First-principles data

HSE06 run on PtS2, Fe substituting for Pt in a sheet, 8.33% Fe (remark: doubtful) finished: IP = 6.9 eV
PBEsol run on Ca3Ag2F8 [P2/m], (100) facet, 13.3 Å thin film finished: IP = 5.5 eV
r²SCAN run on In2AlAs3 [C2], (100) surface, 12.6 Å film finished: IP = 5.3 eV
r2SCAN+rVV10 run on ilmenite-type CaSnO3, (11-20) facet, 11.0 Å thin film finished: IP = 6.6 eV [experiment: CaSnO3 (Pnma): ionisation energy = 8.305 eV (film, 12 nm, in situ UPS)]
PBEsol run on cubic diamond (C), (111) facet, film thickness: 10.3 Å, termination: H finished: IP = 3.6 eV
HSE06 run on La2SnO5 [Pbam], (010) facet, 9.7 Å thin film finished: IP = 5.2 eV
HSE06@PBE run on B2NAs [C2], 2D form, layer number N = 1 finished: IP = 5.7 eV
HSE06 run on ordered Sc0.5In0.25Al0.25N [P4/mmm], (110) facet, 4.4 Å thin film finished: IP = 4.4 eV
HSE06 run on CsCaInBr6 [P312], (11-20) facet, 7.2 Å thin film finished: IP = 7.6 eV
HSEsol+SOC run on InAl3N4 [R3m], (11-20) surface, 4.8 Å film finished: IP = 5.7 eV
TM run on SrY2F8 [C2], (001) surface, 5.1 Å film finished: IP = 8.2 eV
PBEsol run on WSTe, 2D form (remark: doubtful) finished: IP = 5.8 eV
r2SCAN+D3(BJ) run on CrSiTe3 [R-3], 2D form, 2-layer finished: IP = 5.2 eV
HSE06 run on Sn3Ge4 [C2/m], (001) facet, film thickness: 12.8 Å, termination: H finished: IP = 4.7 eV
PBEsol run on K2MnGeF6 [R-3], (10-10) facet, 5.2 Å thin film finished: IP = 3.0 eV
PBEsol run on Ca2Ti3O8 [C2/m], (110) facet, 10.4 Å thin film finished: IP = 6.1 eV
HSE06 run on Sc2Te3 [Immm], (010) facet, 11.5 Å thin film finished: IP = 5.5 eV
PBEsol run on Cs5AuBr4 [I4/mmm], (100) facet, 10.2 Å thin film finished: IP = 4.5 eV
WC run on ordered GaP0.4As0.2Sb0.4 [Imm2], (100) facet, 8.1 Å thin film finished: IP = 4.6 eV
r²SCAN run on ordered Ga0.75Al0.25P0.25As0.75 [P3m1], (11-20) facet, 7.9 Å thin film finished: IP = 5.6 eV
PBEsol run on ordered AlP0.4Sb0.6 [I-4m2], (100) facet, 4.2 Å thin film finished: IP = 5.0 eV
LDA run on GeSb2Te4 [Pbam], 2D form, 2-layer finished: IP = 4.5 eV
HSE06 run on OsTlO3 [R-3], (11-20) facet, 5.4 Å thin film finished: IP = 3.7 eV
LDA run on HfSn2S3Se3, Pb substitutional on Sn (Pb_Sn) (next to 4 S and 2 Se) in a sheet, dopant: Pb, 10% finished: IP = 6.2 eV